monoclinic Ba3Cd2Sb4 (C2/m, monoclinic)
functional: r2SCAN+rVV10
localized surface plasmon resonance quality factor −ε1/ε2 at 1064 nm: 0.00
reflectance (1064 nm): 32 %
light transmittance τv of a layer of thickness 10 nm under daylight illumination: 29 %
ΔR between polarizations at 1064 nm: 4 points

Sc2NF (R-3m)
functional: r2SCAN
cell volume per atom: 12.3 Å³/atom

orthorhombic Sc3RhC4 (Immm, orthorhombic)
functional: r2SCAN+rVV10
mass per unit volume: 5.15 g cm⁻³
energy above the convex hull of competing phases: 5 meV per atom
cohesive energy (E_coh): 6.79 eV atom⁻¹
Fermi-level density of states: 0.30 per eV per atom

breyite (calcium metasilicate)
functional: r2SCAN
net magnetization: 0.00 μB/atom

tetragonal KHg2Sn2 (I4/mmm, tetragonal)
functional: PBE
E_f: -0.15 eV atom⁻¹

rhombohedral SrCaN (R3m, rhombohedral)
functional: PBEsol
ρ(300 K) for 8 nm × 8 nm wire: 28.9 μΩ-cm
weight resistivity due to phonon scattering (T = 300 K): 31.6 μΩ cm g/cm³

hexagonal RbSe (P-62m, hexagonal)
functional: r2SCAN, of the electrons alone
n_max − n_min: 0.283
index of refraction (n): 1.814

monoclinic LiY2AgO4 (C2, monoclinic)
functional: r2SCAN
theoretical band-gap energy: 1.09 eV

orthorhombic CsLiZrS3 (Cmcm, orthorhombic)
functional: r2SCAN
remark: without LO-TO splitting
ω_max(Γ): 498 cm^-1

orthorhombic Cs2RbKO4 (Pmm2, orthorhombic), temperature: 300
functional: PET-OMAD, anharmonic (SCPH) (on a structure that the potential relaxed and DFT didn't)
lowest static phonon frequency in the supercell at 300 K (SCPH, machine-learned potential): -17 cm^-1
static ω of the softest cell-doubling phonon (T = 300 K, SCPH, ML potential): -17 cm^-1
static frequency of the lowest Γ-point optical phonon, if polar, at 300 K from SCPH with a machine-learned potential: 15 cm^-1
degree of anharmonicity σ at 300 K from SCPH with a machine-learning potential: 0.36

WNiP2 (P63/mmc), (10-13) surface, no spin
functional: r2SCAN
work function φ: 4.90 eV

BaAuH (P-6m2)
functional: r2SCAN+rVV10
mass per unit volume: 7.34 g cm⁻³
energy above the convex hull of competing phases: 229 meV per atom
cohesive energy (E_coh): 3.26 eV atom⁻¹

tetragonal KAlAs2 (P42/ncm, tetragonal)
functional: r2SCAN+rVV10
net magnetization: 0.00 μB/atom

monoclinic Cs2RbLuF6 (P21/c, monoclinic)
functional: r2SCAN
mass per unit volume: 4.87 g cm⁻³
energy above the convex hull of competing phases: -10 meV per atom
cohesive energy (E_coh): 4.74 eV atom⁻¹

tetragonal NaLaO2 (sodium lanthanum oxide) (P4/nmm, tetragonal)
functional: r2SCAN
static dielectric constant κ: 7.9

orthorhombic AgSe2 (Pnnm, orthorhombic)
functional: anisotropic Eliashberg theory in PBEsol
Tc obtained by solving the anisotropic Eliashberg equations: 1.6 K

NaIrS2 (P63/mmc)
functional: HSE06
theoretical band-gap energy: 2.02 eV

LaBi2O4Cl (P4/mmm)
functional: r2SCAN+rVV10
cell volume per atom: 17.6 Å³/atom

thoreaulite (SnTa2O6)
functional: r2SCAN+rVV10
cell volume per atom: 12.8 Å³/atom
experiment: SnTa2O6 (Cc): volume = 12.85 Å³/atom (diffraction)

chalcopyrite In0.5Ga0.5P (I-42d, tetragonal)
functional: HSE06
theoretical direct band gap: 2.04 eV
experiment: In0.5Ga0.5P (alloy, F-43m): band gap = 1.9 eV (298 K, direct, disordered, lattice-matched to GaAs, spectroscopic ellipsometry)

orthorhombic Th2BeAlSi2 (Imm2, orthorhombic)
functional: phonons alone in PBEsol, at 300 K
300 K mean free path of conduction electrons: 9.5 nm

spinel zinc thioaluminate
functional: r2SCAN
E_f: -1.20 eV atom⁻¹

orthorhombic NaInTi2O6 (Pmn21, orthorhombic)
functional: r2SCAN
mass per unit volume: 5.11 g cm⁻³
energy above the convex hull of competing phases: 40 meV per atom
cohesive energy (E_coh): 5.73 eV atom⁻¹

Th2PbBiPo2 (P-4m2)
functional: r2SCAN+rVV10
E_f: -0.88 eV atom⁻¹

tetragonal BiSI (bismuth sulfoiodide) (P4/nmm, tetragonal)
functional: r2SCAN+rVV10
net magnetization: 0.00 μB/atom

tetragonal VO(PO4) (vanadyl phosphate) (P4/nmm, tetragonal), temperature: 300
functional: Boltzmann equation in PET-MAD, on a structure that the potential relaxed and DFT didn't
mean LTC at 300 K (phonon Boltzmann equation, machine-learned force field): 5.19 W/(m K)
κph at 300 K along the most thermally conductive direction, from the BTE using a machine learning potential (MLP): 7.41 W/(m K)
κL along the lowest-κ direction at 300 K (MLIP, BTE): 0.77 W/(m K)
MLIP-based Boltzmann-transport lattice thermal conductivity anisotropy (highest/lowest direction) at 300 K: 9.68
average lattice thermal conductivity without isotope scattering at 300 K from the Boltzmann transport equation with a machine-learned interatomic potential: 5.20 W/(m K)
MLIP-BTE average phonon linewidth normalized by frequency at 300 K: 2.8 %

antifluorite K2Se (Fm-3m)
functional: PBEsol, with HSE06's band energies
hole momentum relaxation time: 1 fs
μh (best axis, full matrix elements): 0 cm2/V·s
m*_DOS,h (HSE06 bands): 16.03 m0
abs(S) at nh = 10¹⁸ cm⁻³ (same model): 770 μV K⁻¹
p-type weighted mobility μp(md*/m0)^(3/2): 11 cm2/V·s
proportion of the resistance to hole transport caused by acoustic modes: 5 %

hexagonal WMo3Te6Se2 (P-6m2, hexagonal)
functional: r2SCAN+D4
average electron effective mass: 0.46 m0

tetragonal Cs3MgI5 (I4/mcm, tetragonal)
functional: r2SCAN+rVV10
mass per unit volume: 4.19 g cm⁻³
energy above the convex hull of competing phases: 2 meV per atom
cohesive energy (E_coh): 2.89 eV atom⁻¹

monoclinic CdAsS3 (C2/m, monoclinic)
functional: r2SCAN+rVV10
lowest zone-centre optical mode frequency: 30 cm^-1
highest phonon frequency at Γ with the non-analytical term correction: 444 cm^-1

cubic FeTiTe (F-43m, cubic), compare: mixture
functional: LDA
volume in the local-density approximation: 15.90 Å³/atom
E_f (LDA): -0.613 eV atom⁻¹

trigonal Si3H (P-3m1, trigonal)
functional: r2SCAN+D3
cell volume per atom: 17.9 Å³/atom